formula, space group, case, functional, remark, result, experimental value
tantalum titanium nitride (TaTiN2), Pmma, -, mBEEF, -, density of states within about 0.2 eV of the Fermi level 0.438 states/eV per atom, -
I2 Se2 Zr1, C2/m, -, PET-OMat-S+D3(BJ) (machine-learned potential), -, volume 31.2 Å³ per atom, -
VRh3, Pm-3m, -1.2% uniaxial strain along [001], DFT-LDA, without LO-TO splitting, top optical phonon 244 cm⁻¹, -
CoBi intermetallic, P6_3/mmc, lattice fixed to that of CoSb, DFT-LDA, -, density of states within about 0.2 eV of the Fermi level 0.594 states/eV per atom; mean Fermi velocity 5.475 10⁵ m/s; largest spin moment on one atom 0.000 μB, -
cesium rubidium gold fluoride (CsRbAuF6), Cm, ε_biax = +1% in the (010) plane, hybrid DFT (HSE06), "doubtful: the average over energy may be far from the value at the Fermi level itself, and can even change the other way", density of states within about 0.2 eV of the Fermi level 0.578 states/eV per atom, -
rubidium gold iodide (Rb2AuI), P4/mmm, -, DFT (PBEsol), -, hole mass (harmonic mean over directions) 0.380 m_e; shear modulus (Hill average) 8.75 GPa; Young's modulus (Hill average) 21.85 GPa; elastic constant C11 28.90 GPa; elastic constant C12 7.60 GPa, -
HfPtPdCu intermetallic, I-4m2, -, AM05, -, volume 15.0 Å³ per atom, -
MgScTiCSn, Pmmm, -, SevenNet-0 (machine-learned potential), -, highest zone-centre vibration of the computed cell 548.8 cm⁻¹; energy of mixing from MgSc2CSn and MgTi2CSn in the P4/mmm structure -1.408 meV/atom, -
BaPdCuAl, R3m, -, hybrid DFT (HSE06), -, density of states within about 0.2 eV of the Fermi level 0.444 states/eV per atom; mean Fermi velocity 6.599 10⁵ m/s; elastic constant C11 101.3 GPa; elastic constant C12 51.76 GPa; elastic constant C13 22.39 GPa; elastic constant C33 73.40 GPa, -
sodium magnesium hydride (Na2MgH4), I4/mmm, -, DFT (r2SCAN), doubtful, mean electron mass 0.59 electron masses, -
Ga2O3, R3m, -1% biaxial strain in the (0001) plane, BEEF-vdW, -, volume 10.6 Å³ per atom, "unstrained Ga2O3 (C2/m): volume = 10.44 Å³/atom (273 K, diffraction)"
VMnRu2 intermetallic, P4/mmm, -, MACE-MPA-0 (machine-learned potential), without LO-TO splitting, top optical phonon 243 cm⁻¹, -
silver thallium tin chloride (AgTlSnCl6), P312, -, LAK, doubtful: it includes the strain energy of another functional's geometry, energy of formation -1.20 eV per atom, -
F2 H4 K1 Na5, Cmmm, -, DFT (r2SCAN), -, volume 14.7 Å³ per atom, -
C2 Cl4 S2, P2_1/c, 3 GPa, r2SCAN+D3(BJ), -, longest distance from S to its first shell of neighbours 1.816 Å; change in volume -15.01 %, -
barium arsenide (BaAs2), P2_1/m, lattice fixed to that of CaAs2, HSEsol, -, density of states within about 0.2 eV of the Fermi level 0.083 states/eV per atom, -
RuAu3 intermetallic, P-6m2, -, SevenNet-0 (machine-learned potential), -, lowest optical phonon at the zone centre (negative if imaginary) 29.17 cm⁻¹, -
N2 O1 Sc1 Ta1, Ima2, -, SevenNet-0 (machine-learned potential), doubtful, volume 11.9 Å³ per atom, -
Nb3CrMo4 intermetallic, P4/mmm, -, hybrid DFT (HSE06), -, volume 15.7 Å³ per atom, -
Mo1 S1 Se3 Ti1, P3m1, ε_biax = +0.8% in the (0001) plane, r2SCAN+D3(BJ), -, "density of states within about 0.2 eV of the Fermi level 0.333 states/eV per atom; energy relative to the unstrained cell 1.718 meV/atom; mean in-plane stress, positive in tension 1.628 GPa", -
La2IrRh, Fm-3m, -, vdW-DF-cx, -, density of states within about 0.2 eV of the Fermi level 0.544 states/eV per atom, -
Al1 B3 P2 Sb2, Cmm2, 3 GPa, hybrid DFT (HSE06), doubtful, calculated band gap 0.34 eV, -
calcium nickel silicide (CaNi2Si), Pmmn, -, PET-OMat-S (machine-learned potential), -, energy of formation -0.53 eV per atom, -
zirconium titanium oxide (ZrTi2O6), Cm, 10 GPa, DFT (r2SCAN), -, static permittivity 30.0, -